DFT results

Cs2SiAsP (space group No. 46) by GW (G0W0 from r2SCAN) → computed band gap 2.30 eV
GaCsSe2 (space group No. 15), external pressure of 2 GPa by r2SCAN50 → computed band gap 5.96 eV
InGa2PSb2 (space group Cm) by r2SCAN meta-GGA (remark: doubtful: the gap is so narrow that the bands may be crossed or inverted) → computed band gap 0.12 eV
BeGePAs (space group No. 24) by HSE06 hybrid DFT → computed band gap 1.37 eV
Al3AgSb2Te2 (space group No. 115) by DFT (PBEsol) → computed band gap 0.75 eV
TiSi4C5 (space group No. 82) by r2SCAN meta-GGA → computed band gap 2.19 eV
Cu4Al (space group C2/m) by vdW-DF3-opt2 → computed band gap 0.00 eV
Zn4Mg2SeTe5 (space group No. 156), cell parameters taken from Cd2Zn4SeTe5 by HSE06 hybrid DFT → computed band gap 1.66 eV
Ba4SeSH4 (space group No. 65) by MS2 → computed band gap 2.46 eV
wurtzite BeO by rSCAN → computed band gap 8.41 eV; vs expt.: band gap 10.6 eV (wurtzite)
Mo2PtPd3 (space group Pmm2) by HSE06 hybrid DFT → computed band gap 0.00 eV
SnMgO3 (space group No. 63) by DD-r2SCANH → computed band gap 5.19 eV; vs expt.: SnMgO3 (phase not stated): optical gap 3.38 eV (film, direct allowed, spray-deposited from 1:1 Mg:Sn solution, annealed at 500 C, Tauc plot)